Calculated properties

[r²SCAN] NbWO4 (I-4m2, #119): volume = 11.2 Å³/atom
[MACE-MPA-0 (machine-learned potential)] RuNi3Si4 (Pm, #6): volume = 12.6 Å³/atom
[LDA] In2GaAl3P6 (Cm, #8): volume = 21.6 Å³/atom
[GGA-PBEsol] RbO (F-43m, #216): volume = 29.9 Å³/atom
[GGA-PBE] TiMoPt2Ni2 (C2/m, #12), +1% equibiaxial strain in (001): volume = 14.2 Å³/atom
[rigid-ion Morse (force field)] anatase-type zirconia: volume = 14.2 Å³/atom; vs observed: ZrO2 (P21/c): volume 11.74 Å³/atom (diffraction)
[MACE-MPA-0 (machine-learned potential)] LiAgB2Si2 (P-3m1, #164), P = 6 GPa: volume = 12.3 Å³/atom
[PET-MAD-S 1.6 (machine-learned potential)] CdZn5STe5 (P3m1, #156): volume = 28.0 Å³/atom
[PET-OMat-S (machine-learned potential)] L21 Fe2CoGa (Fm-3m): volume = 11.9 Å³/atom; vs observed: volume 11.99 Å³/atom (diffraction)
[r²SCAN] In4PAs2Sb (P3m1): volume = 29.4 Å³/atom
[PET-MAD-S 1.6 (machine-learned potential)] KNbSe3 (R3m), at 1.5 GPa: volume = 26.8 Å³/atom
[r²SCAN] B1 scandium monoselenide: volume = 20.4 Å³/atom; vs observed: volume 20.09 Å³/atom (diffraction)
[PET-OMat-S (machine-learned potential)] Li4BaN2 (I41/amd, #141), +1% equibiaxial strain in (110): volume = 15.4 Å³/atom
[rVV10] ReCrS4 (P-6m2): volume = 17.2 Å³/atom
[MACE-MPA-0+D3(BJ) (machine-learned potential)] HfGeSi4O12 (C2, #5): volume = 14.0 Å³/atom
[PET-OMAD-S (machine-learned potential)] stage-1 rubidium graphite, -1.5% axial strain in the [010] direction: volume = 13.0 Å³/atom